Computed values

tetragonal ordered Sn0.5Ge0.5C7 (P-4m2)
functional: DFT (PBE)
volume: 8 Å³/atom

rhombohedral In1 Ni2 P1 Ti2 (R3m)
functional: DFT (LDA)
volume: 15 Å³/atom

Sn3Zn5Se7Te (Pm)
functional: rev-vdW-DF2
volume: 28 Å³/atom

TiPtS2Se2 (P-3m1), +2% biaxial strain in the (0001) plane
functional: rev-vdW-DF2
volume: 21 Å³/atom

trigonal Ni1 Pt1 Ru2 (P3m1), (0001)-plane biaxial strain: -1.5%
functional: optB88-vdW
volume: 14 Å³/atom

CaCH2O3Cl (C2/m), -1% biaxial strain in the (001) plane
functional: PET-OMat-S+D3(BJ) (machine-learned potential)
volume: 12 Å³/atom
experimental value: unstrained CaCH2O3Cl (C2/m): volume 11.88 Å³/atom (diffraction)

HfZrS4 (P3m1)
functional: r2SCAN+rVV10
volume: 23 Å³/atom

tetragonal ordered Sn0.2Si0.3Ge0.5 (I-4m2), (100)-plane biaxial strain: +3%
functional: DFT (PBEsol)
volume: 25 Å³/atom